First-principles data

monoclinic ZrTi5N6 in C2/m, -2% equibiaxial strain in (001) | r2SCAN | a-axis lattice constant 5.170 Å | unit-cell edge length b 8.959 Å | c-axis length 5.332 Å | density ρ 5.893 g/cc | mean nearest-neighbour distance 2.092 Å | minimum first-shell coordination distance d_min of N 2.066 Å
monoclinic W3GeSi5 in Cm, -3% equibiaxial strain in (010) | PBEsol (remark: doubtful) | electronic density of states near the Fermi level (within about 0.2 eV) 0.085 states/eV per atom
Hf2SSe2Te, 2D slab | PBE (remark: doubtful) | valence band maximum below the vacuum level 5.13 eV
monoclinic Si4GeC2Sn in Pm, +4.5% equibiaxial strain in (100) | GFN1-xTB (tight binding) | volume 17.4 Å^3/atom
hexagonal WC in P-6m2 | PBEsol | electronic density of states near the Fermi level (within about 0.2 eV) 0.149 states/eV per atom
zinc-blende ZnS in F-43m, +1.6% uniaxial strain along [001], other dimensions held | PBEsol | hole effective mass (harmonic mean over directions) 0.352 mₑ | E_strain 1.232 meV per atom | uniaxial stress (+ tensile, − compressive) 1.695 GPa [observed: unstrained ZnS (zincblende, F-43m): hole mass = 0.59 m_e (300 K)]
orthorhombic HfZr3O8 in Cmmm | PBEsol | theoretical direct gap E_g,dir 3.373 eV
defect chalcopyrite CdGa2Se4 in I-4 | LDA | effective mass of electrons 0.12 mₑ [observed: electron mass = 0.14 m_e (single crystal, 13 K, analysis of measured exciton spectra)]
emplectite CuBiS2, +3% axial strain in the [100] direction | PBE | a-axis lattice constant 6.483 Å | unit-cell edge length b 3.950 Å | c-axis length 14.28 Å | density ρ 6.113 g/cc | mean nearest-neighbour distance 2.402 Å | minimum first-shell coordination distance d_min of Bi 2.618 Å [observed: CuBiS2 (Pnma): a = 6.134, b = 3.911, c = 14.548 Å (diffraction, on the paper's own axes); unstrained CuBiS2 (emplectite, Pnma): density = 6.38 g/cm³ (298 K)]
orthorhombic W2MoSi6 in C222, -1% equibiaxial strain in (010) | PET-OMAD-S (machine-learned potential) | volume 13.1 Å^3/atom
orthorhombic Ta2NbSi6 in C222, with the lattice vectors of Ta2NbGe6 | optB88-vdW | electronic density of states near the Fermi level (within about 0.2 eV) 0.373 states/eV per atom
cubic Nb2CN in Fd-3m | optB86b-vdW (remark: doubtful: it includes the strain energy of another functional's geometry) | relative energy vs. R-3m ordering 5.415 meV per atom
orthorhombic Sn2AsBr in Amm2, under an applied pressure of 1.5 GPa | r2SCAN+rVV10 (remark: doubtful) | electronic density of states near the Fermi level (within about 0.2 eV) 0.116 states/eV per atom
rhombohedral Co6MnO8 in R-3m | PBEsol (remark: doubtful: it includes the strain energy of another functional's geometry) | formation energy from the elements -0.88 eV/atom
orthorhombic TaSbO5 in Pmc21 | PET-MAD-S 1.6 (machine-learned potential) | volume 15.5 Å^3/atom
cubic CoCuAl2 in Fm-3m | PBE | elastic stiffness constant C44 109.9 GPa | ν_H 0.313 | longitudinal wave velocity of the polycrystalline aggregate 6.286 km s⁻¹ | speed of sound (shear waves, polycrystal) 3.278 km s⁻¹ | θ_D^el 471.3 K
cubic Ag2AuIn in Fm-3m | PET-OMat-S (machine-learned potential) | lowest optical phonon frequency at Γ (imaginary shown as negative) 83.36 cm^-1
rhombohedral Li2TaNbO6 in R-3, +1.5% equibiaxial strain in (0001) | PBEsol | volume 10.8 Å^3/atom
hexagonal VTaSe4 in P-6m2 | PBE+rVV10L | magnetization M 0.15 μB/atom
K2BrI in P4/mmm | LDA | lowest optical phonon frequency at Γ (imaginary shown as negative) 51.48 cm^-1
CoNiGeSi in P21/m, -1.5% biaxial strain in the (001) plane | SevenNet-0 (machine-learned potential) | E_strain 2.733 meV per atom | average in-plane stress (tensile positive) -2.279 GPa
monoclinic Sn2GeSiO8 in Pm | PBEsol | speed of sound (shear waves, polycrystal) 4.242 km s⁻¹ | θ_D^el 645.3 K
rhombohedral AlVC2 in R3m | GW (G0W0 from PBE) | theoretical band gap 1.50 eV
tetragonal Cs2AgYCl6 in P4/mmm | PBE | effective mass of electrons 0.77 mₑ